Computed values

compound	space group	system	experiment	functional	remark	result
AlZn2CuY4	R-3m, no. 166	-	-	DFT-PBEsol	-	room-temperature resistivity 85.0 uOhm cm
β-zinc pyrophosphate	-	-	-	HISS	-	frequency of the lowest Γ-point optical mode (negative values denote imaginary frequencies) 71.95 cm-1
Sn4V4ZrHf3	Amm2, no. 38	-	-	DFT-r2SCAN	-	enthalpy of formation -0.26 eV atom⁻¹
TaCs3O8	I-42m, no. 121	-	-	DFT (LDA)	-	computed bandgap 3.44 eV
Ga2STe2	Cc	-	-	PET-OMat-S (machine-learned potential)	-	polycrystalline shear modulus in the Voigt-Reuss-Hill approximation 16.27 GPa; Young's modulus (Voigt–Reuss–Hill average) 38.89 GPa; Poisson's ratio from the Hill-averaged bulk and shear moduli 0.195; polycrystalline longitudinal sound velocity 3.030 km/s; polycrystalline transverse sound velocity 1.865 km/s; Debye temperature derived from elastic moduli 196.6 K
ZnCd2Mg2Te5	R3m, no. 160	strained +3.38% in shear between [0001] and [1-100]	-	DFT-r2SCAN	-	frequency of the lowest Γ-point optical mode (negative values denote imaginary frequencies) 20.78 cm-1
Cu2K2SeTe	P-6m2, no. 187	-	-	DFT-r2SCAN	-	volume per atom 26.5 A^3/atom
ZrHf3Ge4Sb4	I4mm, no. 107	pressurized to 1 GPa	-	HISS	-	volume per atom 20.3 A^3/atom
PdHfSi	C2/m, no. 12	-	-	PET-OMAD-S (machine-learned potential)	-	Debye temperature derived from elastic moduli 359.2 K
AgCuGa2	I-4m2	-	-	DFT-PBEsol	-	enthalpy of formation 0.01 eV atom⁻¹
Sc3As2S	Immm, no. 71	(100) biaxial strain, ε = -3%	-	DFT-PBEsol	without LO-TO splitting	highest phonon wavenumber at q = 0 (without LO–TO splitting) 332 cm-1
NiEuGe3	I4mm, no. 107	-	saturation moment per atom 1.4 μB (BaNiSn3-type tetragonal, single crystal, in a saturating field, 1.8 K, single-crystal magnetisation)	PBEsol+U	-	magnetic moment per atom 1.39 μB per atom
VPd2Pt	P4/mmm	-	-	revTPSS	-	volume per atom 14.3 A^3/atom
RaP2O6	P-31m, no. 162	-	-	DFT-PBEsol	without LO-TO splitting	highest phonon wavenumber at q = 0 (without LO–TO splitting) 891 cm-1
Mg6GeO8	Fm-3m, no. 225	-	-	DFT-r2SCAN	without LO-TO splitting	highest phonon wavenumber at q = 0 (without LO–TO splitting) 630 cm-1
PdPt6Ti	P4/mmm, no. 123	(001) biaxial strain, ε = +2%	-	LDA (VWN)+SOC	-	density of states N(E) averaged over approximately E_F ± 0.2 eV 1.001 states/eV per atom
Mg2GeO4 (magnesium orthogermanate)	Fd-3m, no. 227	+3% axial strain in the [001] direction	unstrained Mg2GeO4 (Fd-3m): highest zone-centre phonon 777 cm⁻¹ (powder, Raman)	BLYP	without LO-TO splitting	highest phonon wavenumber at q = 0 (without LO–TO splitting) 689 cm-1
IrRuTiMg	F-43m, no. 216	(111) biaxial strain, ε = -2%	-	DFT-PBEsol	-	density of states N(E) averaged over approximately E_F ± 0.2 eV 0.688 states/eV per atom; average electron speed at the Fermi level 4.449 10⁵ m/s; strain energy 12.29 meV/atom; avg. in-plane stress (+ = tension) -7.107 GPa
Al3AuPd2	P4/mmm, no. 123	-	-	HSE12s	-	computed bandgap 0.00 eV
Pt2YCa	P4/mmm, no. 123	+1.5% axial strain in the [001] direction	-	DFT-PBEsol	-	frequency of the lowest Γ-point optical mode (negative values denote imaginary frequencies) 73.01 cm-1
Ag2S (silver sulphide)	P212121, no. 19	-	Ag2S (P21/c): density 7.3 g/cm³ (293 to 298 K)	DFT-r2SCAN	-	lattice parameter along the a axis 4.329 Å; b 6.920 Å; unit-cell parameter c 7.328 Å; calculated density 7.498 g/cm³; mean nearest-neighbour (NN) spacing 2.575 Å
Si3CSn2	Imm2, no. 44	(100) biaxial strain, ε = +1.5%	-	rVV10	-	computed bandgap 0.00 eV
RbCl2	I4/mmm	-	-	DFT-PBEsol	-	enthalpy of formation -1.40 eV atom⁻¹
B3N2P	I-4m2, no. 119	-	-	DFT-PBEsol	-	Debye temperature derived from elastic moduli 1448 K
CsSn2F5	I4/mmm	-	-	DFT-r2SCAN	without LO-TO splitting	highest phonon wavenumber at q = 0 (without LO–TO splitting) 254 cm-1
GaIn2N3	Pm, no. 6	-	-	DFT-HSE06	-	volume per atom 14.0 A^3/atom
TiCu2Al	P4mm	-	-	MACE-MPA-0 (machine-learned potential)	-	polycrystalline shear modulus in the Voigt-Reuss-Hill approximation 51.41 GPa; Young's modulus (Voigt–Reuss–Hill average) 135.9 GPa; c11 157.3 GPa; c12 106.0 GPa; c13 115.0 GPa; c33 156.5 GPa
Ba2InO4	I4/mmm	-	-	DFT-PBEsol	-	bulk elastic modulus 94 GPa
TiSn2S3Se3	R3, no. 146	-	-	rVV10	without LO-TO splitting	highest phonon wavenumber at q = 0 (without LO–TO splitting) 321 cm-1
GaIn4AsSb4	Imm2, no. 44	pressurized to 1.5 GPa	-	DFT-r2SCAN	doubtful: the gap is so narrow that the bands may be crossed or inverted	computed minimum vertical band gap 0.047 eV
Cu3Ir4	R3, no. 146	pressurized to 20 GPa	-	DFT-HSE06	without LO-TO splitting	highest phonon wavenumber at q = 0 (without LO–TO splitting) 259 cm-1
FeLiF6	R-3, no. 148	strained +1.8% in shear between [0001] and [11-20]	-	DFT-HSE06	-	maximum local spin moment 2.595 μB; strain energy 0.198 meV/atom; shear stress σ_s 0.287 GPa